{"compound": "Ba₃ZnO₄", "space_group": "R-3c", "method": "derived from AMSET without the carriers' screening of phonons (r2SCAN's bands fitted to HSE06's, with spin-orbit coupling), and from the phonons' Boltzmann equation (r2SCAN+rVV10)", "maximum n-type thermoelectric figure of merit at 900 K (κL scaled from 300 K)": 0.273}
{"compound": "ScTiN₂", "space_group": "P4/mmm", "method": "r2SCAN", "shear modulus μ [GPa]": 193, "elastic modulus (E) [GPa]": 461}
{"compound": "ZnGeAsP", "space_group": "I2₁2₁2₁", "system": "temperature: 600, bands: hse06, doping: 19", "method": "Boltzmann transport at a constant relaxation time (r2SCAN's bands fitted to HSE06's, with spin-orbit coupling)", "Seebeck coefficient at 600 K and an electron concentration of 10¹⁹ cm⁻³ in the constant relaxation time approximation [μV/K]": -394, "electron conductivity effective mass at 600 K and a carrier concentration of 10¹⁹ cm⁻³ [m₀]": 0.27, "n-type complexity factor Nv*K* at 600 K and n = 10¹⁹ cm⁻³": 8.0, "power factor S²σ at optimal electron doping at 600 K for a relaxation time of 10 fs [μW/(cm K²)]": 64.1, "peak thermoelectric power factor (PF) for electrons along the most favorable axis at 600 K with a constant relaxation time of 10 fs [μW/(cm K²)]": 67.5, "n-type PF_best/PF_worst at 600 K and the optimal doping for the best axis": 1.1}
{"compound": "B3 BeS", "method": "DD-r2SCANH", "theoretical bandgap energy [eV]": 4.78, "experiment": "band gap = 5.5 eV"}
{"compound": "Mg₄In₂N", "space_group": "I4₁/amd", "method": "r2SCAN, from the Fermi surface", "directionally averaged Drude plasma energy [eV]": 3.76}
{"compound": "Heusler Co₂MnSb", "method": "r2SCAN, from the optical spectrum", "plasma frequency of the conduction electrons [eV]": 5.23}
{"compound": "BaAgGa₆ (112)", "space_group": "P4/mmm", "method": "r2SCAN", "surface formation energy [J/m^2]": 0.87}
{"compound": "Zn₂SiO₄-III", "space_group": "Pnma", "method": "r2SCAN", "average energy of the polar LO modes [meV]": 66, "high-frequency dielectric constant ε∞ used in the polaron model": 3.00, "static dielectric constant used in the polaron calculation": 6.5}
{"compound": "PdSe", "space_group": "P4₂/m", "method": "r2SCAN", "volume per atom [A^3/atom]": 20.1, "experiment": "PdSe (P42/mbc): volume = 19.50 Å³/atom (153 K, diffraction)"}
{"compound": "Li2SrAl2Sn2", "space_group": "R-3m", "method": "r2SCAN", "volume per atom [A^3/atom]": 23.1}
{"compound": "Rb₂SnTe₅", "space_group": "I4/mcm", "method": "r2SCAN+rVV10", "K0 [GPa]": 20}
{"compound": "Mn₃Co₄Al (101)", "space_group": "I4/mmm", "method": "r2SCAN", "surface formation energy [J/m^2]": 2.65}